Computed values

With EAM (force field), we obtain for AlCuNiTi in P-6m2 an elastic stiffness constant C44 of 19.17 GPa, a Hill-averaged Poisson ratio of 0.372, a speed of sound (longitudinal, polycrystalline) of 4.439 km s⁻¹, a speed of sound (shear waves, polycrystal) of 2.005 km s⁻¹ and a Debye temperature (elastic) of 272.1 K.
With PBEsol+U, we obtain for La2GeTiO6 in R-3 a calculated lowest direct bandgap of 1.594 eV.
Calculations on AuKGe2 in P4/mmm with DFT-HSE06 yield a calculated density of 3.501 g/cm3, a mean nearest-neighbor separation of 2.610 Å, a length of lattice vector a of 5.115 Å, a c lattice constant of 6.914 Å and a mean radius of the first coordination shell around the germanium site of 2.140 Å.
With DFT-PBEsol, we obtain for Al4GaAs2N3 in C2 an E_f of -0.72 eV per atom.
Calculations on Ti2Ni3Al in P4/mmm with DFT-HSE06 yield a calculated E_gap of 0.00 eV.
Experimentally, unstrained MgO (Fm-3m) has a volume of 9.44 Å³/atom (diffraction). Calculations on h-MgO (biaxial ε_∥ = +1.5%, (11-20) plane) with MACE-MPA-0 (machine-learned potential) yield an atomic volume of 11.4 Å3/atom.
With DFT-r2SCAN, we obtain for ZnNa2SiS2Se2 in Fmm2 an E_f of -0.97 eV per atom.
With rVV10, we obtain for Ga2Au2Se3S in Pm an atomic volume of 25.2 Å3/atom.
With DFT-PBEsol, we obtain for HfZrN2 in P63/mmc a DOS near E_F (about ±0.2 eV) of 0.105 states/eV per atom, an isotropic shear modulus μ (Hill approximation) of 188.7 GPa, a Young's modulus (Voigt–Reuss–Hill average) of 459.3 GPa, an elastic stiffness constant C11 of 523.9 GPa, an elastic stiffness constant C12 of 135.9 GPa and an elastic stiffness constant C13 of 152.9 GPa.
With DFT-r2SCAN, we obtain for Pt4SiGe3 in R3m (on the lattice of Sn4SiGe3) (remark: doubtful: a control may not isolate what it is meant to, or may not be quite as described; without LO-TO splitting) a maximum zone-center phonon frequency (no LO-TO splitting) of 288 1/cm.
With DFT-HSE06, we obtain for Cd2Co3B2 in Cmmm an atomic volume of 12.2 Å3/atom.
With DFT-PBEsol, we obtain for Fe2PbS4 in I4/m an isotropic shear modulus μ (Hill approximation) of 11.73 GPa, a Young's modulus (Voigt–Reuss–Hill average) of 31.47 GPa, a maximum local spin moment of 1.973 μB, a Hill-averaged Poisson ratio of 0.341, a speed of sound (longitudinal, polycrystalline) of 2.977 km s⁻¹ and a speed of sound (shear waves, polycrystal) of 1.461 km s⁻¹.
Calculations on IrPdGe2 in Pmc2_1 with SevenNet-l3i5 (machine-learned potential) yield a compression modulus of 127 GPa.
Calculations on PbTiTeO6 in P312 with DFT-r2SCAN yield an atomic volume of 14.1 Å3/atom.
Calculations on TeSO6 in R-3 (on the lattice of TeSeO6) with evGW0@r2SCAN yield a calculated E_gap of 2.47 eV.
Calculations on La4Se3SCl4 in Pm (biaxial ε_∥ = -1.2%, (001) plane) with optB88-vdW yield a calculated lowest direct bandgap of 1.472 eV.
Calculations on Mo5Ta3 in P-4m2 with HISS yield a calculated E_gap of 0.00 eV.
Calculations on L11 PdAg in R-3m with OFR2 yield a DOS near E_F (about ±0.2 eV) of 0.478 states/eV per atom and an average Fermi velocity of 6.497 10⁵ m/s.
With DFT-r2SCAN, we obtain for LaAg5Ba2Se5S in Cm (biaxial ε_∥ = +1%, (010) plane) an atomic volume of 26.5 Å3/atom.
Calculations on SnCdS2 in P4/mmm with rVV10 yield an E_f of -0.60 eV per atom.
With DFT-r2SCAN, we obtain for CuCa2O3 in Immm (ε_[100] = -2%, uniaxial) a longest Cu bond length in the first coordination shell of 1.939 Å and a mean transverse strain ε_trans of 0.228 %.
With DFT-PBEsol, we obtain for Heusler MnCo2Sb in Fm-3m (under 6 GPa) a DOS near E_F (about ±0.2 eV) of 0.843 states/eV per atom, an average Fermi velocity of 2.513 10⁵ m/s, a spin polarisation near the Fermi level of -48.83 % and a maximum local spin moment of 3.357 μB.
With DFT (LDA), we obtain for ScSi2 in Cmcm a DOS near E_F (about ±0.2 eV) of 0.383 states/eV per atom.
With DFT-PBEsol, we obtain for AlGa2LuO6 in R-3 an effective mass of electrons of 0.33 m_0.